[GFN1-xTB (tight binding)] MoZrS₄ (space group P6̄m2, hexagonal) (remark: doubtful: it relaxed to a cell whose proportions differ from the given one's by over 8%): volume = 19.5 Å³ per atom
[PBEsol] YCo5 (space group P6/mmm), +0.75% biaxial strain in the (0001) plane: volume = 13.3 Å³ per atom; vs measured: unstrained YCo5 (P6/mmm): volume 13.88 Å³/atom (diffraction)
[PBEsol] RuSrO₃ (space group I4/mcm, tetragonal), (001) plane strained biaxially by +0.75%: volume = 12.0 Å³ per atom; vs measured: unstrained RuSrO3 (Pnma): volume 12.08 Å³/atom (diffraction)
[LDA] ordered Ca₀.₅Sr₀.₅HfO₃ (space group P4/mmm, tetragonal), 12 GPa: volume = 12.6 Å³ per atom
[PBEsol] SnMn₃ (space group P6₃/mmc, hexagonal), AFM stacking of FM (0001) layers: volume = 13.4 Å³ per atom
[PET-MAD-S 1.6 (machine-learned potential)] B2 PdAl (space group Pm3̄m, cubic): volume = 14.2 Å³ per atom
[PBE] ordered Hf₀.₇₅Zr₀.₂₅N (space group Cmmm, orthorhombic), (001) plane strained biaxially by -1%: volume = 11.6 Å³ per atom
[PBE] TiSnBa₂O₆ (space group Pmm2, orthorhombic): volume = 14.1 Å³ per atom
[PBEsol] ordered PbZnS₁.₅Se₀.₅ (space group P3m1, trigonal): volume = 26.2 Å³ per atom
[CHGNet 0.3.0 (machine-learned potential)] ZrCr4Nb3N8 (space group R3m), at 10 GPa: volume = 9.6 Å³ per atom
[PET-OMat-S (machine-learned potential)] Ba2SiVS6 (space group P-3m1): volume = 22.7 Å³ per atom
[PET-OMAD-S (machine-learned potential)] Al₂GaSb₂As (space group P3m1, trigonal), (101̄0) plane strained biaxially by +3%: volume = 27.8 Å³ per atom
[Stillinger-Weber (force field)] ordered Cd₀.₅Hg₀.₅Se₀.₅Te₀.₅ (space group P3m1, trigonal), (0001) plane strained biaxially by -3%: volume = 29.8 Å³ per atom
[PET-MAD-S 1.6 (machine-learned potential)] TaO₂F (space group P4₂/mmc, tetragonal), 3 GPa: volume = 14.7 Å³ per atom
[rev-vdW-DF2] L12 Cu₃Pt: volume = 12.9 Å³ per atom
[GFN1-xTB (tight binding)] Ti₂CN (space group Cm, monoclinic): volume = 9.5 Å³ per atom
[LDA] Sc2VS4Cl2 (space group I4/mmm): volume = 26.4 Å³ per atom
[PET-OMAD-S (machine-learned potential)] Ti₃ScN₄ (space group Pm3̄m, cubic): volume = 9.7 Å³ per atom
[GFN1-xTB (tight binding)] lonsdaleite Ge, -0.5% uniaxial strain parallel to [112̄0]: volume = 24.3 Å³ per atom; vs measured: unstrained Ge (Fd-3m): volume 22.64 Å³/atom (298 K, diffraction)
[LDA] B₂NP (space group P6̄m2, hexagonal), 4.5 GPa: volume = 11.4 Å³ per atom
[PET-MAD-S 1.6 (machine-learned potential)] ordered Hg₀.₂₅Zn₀.₇₅Te (space group Amm2, orthorhombic), -3% uniaxial strain parallel to [010]: volume = 29.8 Å³ per atom
[PET-OMat-S (machine-learned potential)] ordered Hg₀.₅Zn₀.₅Se₀.₂₅S₀.₂₅Te₀.₅ (space group P3m1, trigonal): volume = 29.1 Å³ per atom
[vdW-DF-cx] ordered Al₀.₅Ga₀.₅N (space group P6̄m2, hexagonal): volume = 15.0 Å³ per atom
[PBE] rocksalt HfN: volume = 11.7 Å³ per atom; vs measured: volume 11.53 Å³/atom (diffraction)